According to DD-RSH-CAM with spin-orbit coupling, KSnAs in P63mc has a computed bandgap of 1.0 eV. Measurements on it find an optical gap of 0.65 eV (from a Tauc plot for an indirect gap, at an unstated temperature, by diffuse reflectance). According to PBE0, monoclinic beryllium scandium fluoride Be<sub>2</sub>ScF<sub>7</sub> in C2/c, No. 15 has a computed bandgap of 10.3 eV. At the HSE06 level, anhydrous cadmium sulfate in Cmcm, no. 63 shows a computed bandgap of 5.0 eV. At the r²SCAN+rVV10 level, AgPbI3 in P21/m shows a computed bandgap of 2.8 eV. At the HSE06 level, cubic ordered Cs<sub>0.5</sub>K<sub>0.5</sub>F in Fd-3m, No. 227 shows a computed bandgap of 7.5 eV. According to HSE06, orthorhombic magnesium zinc beryllium nitride Mg<sub>3</sub>Zn<sub>2</sub>BeN<sub>4</sub> in I2<sub>1</sub>2<sub>1</sub>2<sub>1</sub>, No. 24 has a computed bandgap of 2.3 eV. At the HSE06 level, K2GeF6 in Fm-3m shows a computed bandgap of 8.8 eV. At the r²SCAN+rVV10 level, Na2DyScSe4 in R-3m (remark: 4f levels left out) shows a computed bandgap of 1.9 eV. At the r2SCAN level, orthorhombic ruthenium silicide Ru<sub>2</sub>Si in Pnma, No. 62 shows a computed bandgap of 0.0 eV. According to r2SCAN, rhombohedral gadolinium ytterbium thallium nitride Gd<sub>3</sub>Yb<sub>3</sub>Tl<sub>2</sub>N in R3m, No. 160 has a computed bandgap of 0.0 eV. At the HSE06 level, cubic magnesium hafnium selenide Mg<sub>2</sub>HfSe<sub>4</sub> in Fd-3m, No. 227 shows a computed bandgap of 3.1 eV. At the HSE06 level, tetragonal AgB<sub>2</sub>CuSe<sub>4</sub> in I-4, No. 82 shows a computed bandgap of 2.6 eV. At the r2SCAN level, orthorhombic yttrium nickel silicide YNiSi<sub>2</sub> in Cmcm, No. 63 shows a computed bandgap of 0.0 eV. At the HSE06 level, monoclinic platinum gold chloride PtAu<sub>2</sub>Cl<sub>4</sub> in C2/m, No. 12 shows a computed bandgap of 2.7 eV. At the r2SCAN level, tetragonal silver mercury oxide Ag<sub>2</sub>HgO<sub>2</sub> in I4<sub>1</sub>/a, No. 88 shows a computed bandgap of 0.7 eV. According to an optimally tuned hybrid with spin-orbit coupling, LaCuOSe in P4/nmm has a computed bandgap of 3.0 eV. As measured, it has a band gap of 2.8 eV (ZrCuSiAs type).